Computed values

compound	space group	system	theory	remark	result	measured
shandite Sn2Co3S2	-	-	PBE+rVV10L+U	-	largest on-site spin moment 1.164 μ_B	ordered moment 0.3 μB (rhombohedral shandite, for Co, earlier transport measurements as cited)
thortveitite-type manganous pyrophosphate	-	+1% (100) biaxial strain, out-of-plane dimension fixed	AM05	-	largest on-site spin moment 4.604 μ_B; elastic strain energy 1.939 meV/atom; average in-plane stress (tensile positive) 2.650 GPa	-
Ca7Fe4Ge13	P4/m	-	DFT (PBE)	-	largest on-site spin moment 1.310 μ_B	-
rhombohedral CsMnCl3 (cesium manganese trichloride)	R-3m, No. 166	-	SCAN	not the ground state	largest on-site spin moment 4.423 μ_B	-
orthorhombic Mn3SnAg2O8	Cmc21, No. 36	-	PBE+U	-	largest on-site spin moment 3.980 μ_B	-
paraelectric hexagonal YMO	-	-	DFT (PBE)	-	largest on-site spin moment 3.612 μ_B	YMnO3 (P63cm): ordered moment 3.09 μB (for Mn, at 1.5 K, by neutron diffraction, on a powder)
monoclinic MnGeS2	C2/m, No. 12	keeping the MnSnS2 lattice	DFT (PBE)	-	largest on-site spin moment 4.310 μ_B	-
monoclinic MnPS3 (manganese phosphorus trisulfide)	C2/m, No. 12	(001)-plane biaxial strain: -1.5%	rev-vdW-DF2	-	largest on-site spin moment 4.128 μ_B; elastic strain energy 4.024 meV/atom; average in-plane stress (tensile positive) -2.092 GPa	unstrained MnPS3 (monoclinic layered, antiferromagnetic, C2/m): ordered moment 4.43 μB (for Mn, neutron powder diffraction)